Computed values

Formula & Symmetry & Case & Theory & Remark & Result & observed \\
\hline
Sn2GeCdO4 & - & sheet, on the lattice of Sn2GeZnO4 & DFT (PBEsol) & - & lowest optical phonon at the zone centre (negative if imaginary) -120.0 cm⁻¹ & - \\
Ba2LaNbS6 & C2/m & under biaxial strain of -0.8% in the (001) plane & HSE06@PBE & doubtful: the step to a band edge, which was taken from another method's bands, may not hold here & calculated band gap 1.85 eV & - \\
ordered GeSe0.5S0.5 & Pmc21 & under biaxial strain of +2.4% in the (001) plane & r2SCAN meta-GGA & - & calculated smallest direct gap 1.533 eV & unstrained GeSe0.5S0.5 (alloy, Pnma): smallest direct gap 1.38 eV (polarised absorption and photoreflectance) \\
In10P8SbAs & Pm & - & DFT (PBE) & - & mean distance from the In site to its 4 nearest neighbours 2.623 Å & - \\
ordered Ga0.75Al0.25As & P3m1 & uniaxial strain ∥ [0001]: +3.6% & r2SCAN meta-GGA & - & mean transverse strain -0.502 % & - \\
SnMoS4 & P-6m2 & - & optB88-vdW & doubtful: it includes the strain energy of another functional's geometry & energy of formation -0.48 eV per atom & - \\
K2PdC2 & P-3m1 & lattice parameters set to Rb2PdC2 values & DFT (PBEsol) & - & bulk modulus 27 GPa & - \\
InAlPAs & Pmm2 & +0.5% uniaxial strain along [001] & DFT (PBEsol) & - & volume 24.1 Å³ per atom & - \\
TaCo2Ag & Fm-3m & - & RPBE & doubtful & density of states within about 0.2 eV of the Fermi level 0.418 states/eV per atom & - \\
Ba2FeNbO6 & P4/mmm & +2.4% biaxial strain in the (001) plane & DFT (PBEsol) & - & lattice constant a 4.090 Å; lattice constant c 8.074 Å; density 6.385 g/cm³; mean distance to the nearest neighbour 2.158 Å; shortest distance from O to its first shell of neighbours 1.943 Å; longest distance from O to its first shell of neighbours 2.094 Å & - \\
K2CuSb & Cmcm & under biaxial strain of -2% in the (001) plane & r2SCAN meta-GGA & - & volume 31.8 Å³ per atom & - \\
NbP & I41md & - & DFT (PBE) & - & bulk modulus 188 GPa & bulk modulus 207 GPa (synchrotron XRD in a diamond anvil cell) \\
ZrSi3C2Ge2 & Amm2 & - & r2SCAN meta-GGA & - & density 4.339 g/cm³; mean distance to the nearest neighbour 2.055 Å; lattice constant a 3.790 Å; lattice constant b 6.172 Å; lattice constant c 11.28 Å; mean distance from the Zr site to its 2 nearest neighbours 2.155 Å & - \\
ordered Ge1.5Si1.5N4 & P-6 & uniaxial strain ∥ [0001]: -2% & DFT (PBE) & - & energy relative to the unstrained cell 6.616 meV/atom; uniaxial stress, positive in tension -8.719 GPa & - \\
BN & P63/mmc & +1% (0001) biaxial strain, out-of-plane dimension fixed & DFT-LDA & - & mean electron mass 0.48 electron masses & - \\
MoPt2-type VPt2 & Immm & +2.4% (100) biaxial strain, out-of-plane dimension fixed & r2SCAN meta-GGA & - & mean distance to the nearest neighbour 2.725 Å; shortest distance from V to its first shell of neighbours 2.725 Å; longest distance from V to its first shell of neighbours 2.923 Å & - \\